Calculated properties

Crystal & Symmetry & Case & Method & Result & expt. \\
\hline
tetragonal LaRbTe4 & P4/nbm & - & r2SCAN & net moment 0.00 μB/atom & - \\
orthorhombic Hg3Cs2Te4 & Pnma & - & r2SCAN+rVV10 & mass that the first step takes up as O2 1.7 % & - \\
rhombohedral CuLu3SiS7 & R3 & - & r2SCANh & calculated band gap 2.53 eV & - \\
tetragonal PtCoFe & I4mm & - & PBE & largest atomic moment 2.85 μB; magnetisation 1.46 T; size of the spin polarisation at Fermi level 57 %; lead of parallel spins over the best other order 17 meV per magnetic atom & - \\
Na5TbW4O16 & I41/a & - & r2SCAN+rVV10 & density 5.80 g/cm³; energy above competing phases 1 meV/atom & - \\
monoclinic Fe3CoO6 & Pc & - & r2SCAN+U & density 5.48 g/cm³; energy above competing phases 42 meV/atom & - \\
tetragonal Ca2BrClF2 & P4mm & - & HSE06 & calculated band gap 6.76 eV & - \\
orthorhombic Ga5TlSc2 & Cmmm & - & r2SCAN & energy of formation -0.39 eV/atom & - \\
orthorhombic yttrium oxytungstate (Y2WO6) & P2_12_12_1 & NSP calculation & r2SCAN & calculated band gap 3.83 eV & - \\
hexagonal cesium manganese fluoride & - & - & r2SCAN+rVV10 & volume 16.5 Å³/atom & - \\
rhombohedral lead orthovanadate (Pb3V2O8) & R-3m & - & a Pourbaix diagram (r2SCAN, with tabulated energies of ions and oxides) & largest share of its atoms other than O and H that dissolve or leave as gas from pH 5 to 9 and from 0.6 to 1 V 20 %; volume of the solids with oxygen that it turns into where it is least stable from pH 5 to 9 and from 0.6 to 1 V, over its own 0.9; largest driving force to decompose in water from pH 5 to 9 and from 0.6 to 1 V 0.03 eV per atom; log10 of its highest solubility in mol/kg from pH 5 to 9 and from 0.6 to 1 V -4.2 & - \\
tetragonal Co2UB2 & I4/mmm & NSP calculation & r2SCAN & bulk modulus 202 GPa & - \\
cubic RhNiSc2 & Fm-3m & - & r2SCAN & volume 16.1 Å³/atom & - \\
orthorhombic CoZnS2 & Pna2_1 & - & r2SCAN+rVV10 & calculated least direct gap 1.40 eV & - \\
tetragonal Tc4TaP2 & P4_2/mnm & - & r2SCAN & volume 14.3 Å³/atom & - \\
cubic zirconium monophosphide (ZrP) & Fm-3m & NSP calculation & r2SCAN & volume 18.5 Å³/atom & ZrP (Fm-3m): volume = 18.30 Å³/atom (diffraction) \\